Computed values

Ga2ScAlO6 (gallium scandium aluminum oxide) (space group #12) was studied in HSE06, where its cell volume per atom equals 10.1 Å³/atom.
KLiCrO4 (potassium lithium chromium oxide) (space group #82) ((001) in-plane biaxial strain of -1%) was studied in PBEsol, where its cell volume per atom equals 17.3 Å³/atom. When unstrained KLiCrO4 (Pna21) is measured, the volume is 15.01 Å³/atom (diffraction).
ordered GaAs0.25Sb0.75 (space group #121) was studied in CAM-B3LYP, where its cell volume per atom equals 27.2 Å³/atom.
Within PBEsol, Ta2NbN3 (tantalum niobium nitride) (space group #174) ((0001) in-plane biaxial strain of +1.5%) is found to have a cell volume per atom of 11.5 Å³/atom.
Within HSE06, Mg4Sn3S7 (space group Imm2) (at 2 GPa) is found to have a cell volume per atom of 20.3 Å³/atom.
Within r2SCAN, VTaSiC3 (space group #156) (+1% uniaxial strain parallel to [1-100]) is found to have a cell volume per atom of 12.0 Å³/atom.
NaZn4As3 (sodium zinc arsenide) (space group #123) was studied in MACE-MPA-0 (machine-learned potential), where its cell volume per atom equals 21.8 Å³/atom. As measured, NaZn4As3 (R-3m) has a volume of 20.61 Å³/atom (200 K, diffraction).
Ga3B3As4Sb2 (space group #156) ((0001) in-plane biaxial strain of -1.2%) was studied in r2SCAN, where its cell volume per atom equals 19.5 Å³/atom.
PbZn3Se4 (lead zinc selenide) (space group #160) was studied in PBEsol, where its cell volume per atom equals 25.5 Å³/atom.
ordered WS0.5SeTe0.5 (space group #156) was studied in r2SCAN+D3(BJ), where its cell volume per atom equals 21.0 Å³/atom.
Within PBEsol, Ag2HgGeSe2Te2 (space group #42) is found to have a cell volume per atom of 28.5 Å³/atom.
Within LDA, Mg2SnSe4 (space group Fd-3m) is found to have a cell volume per atom of 23.9 Å³/atom.
Sc2HfPd (space group P4/mmm) was studied in LDA, where its cell volume per atom equals 19.0 Å³/atom.
Nb3WC2N2 (space group #156) was studied in PBEsol, where its cell volume per atom equals 10.5 Å³/atom.
Within vdW-DF-C09, Ti5CrMn6 intermetallic (space group #71) (P = 7.5 GPa) is found to have a cell volume per atom of 12.0 Å³/atom.
Within SevenNet-l3i5 (machine-learned potential), TiMnV4Mo2 intermetallic (space group #59) ((001) in-plane biaxial strain of -2.4%) is found to have a cell volume per atom of 13.7 Å³/atom.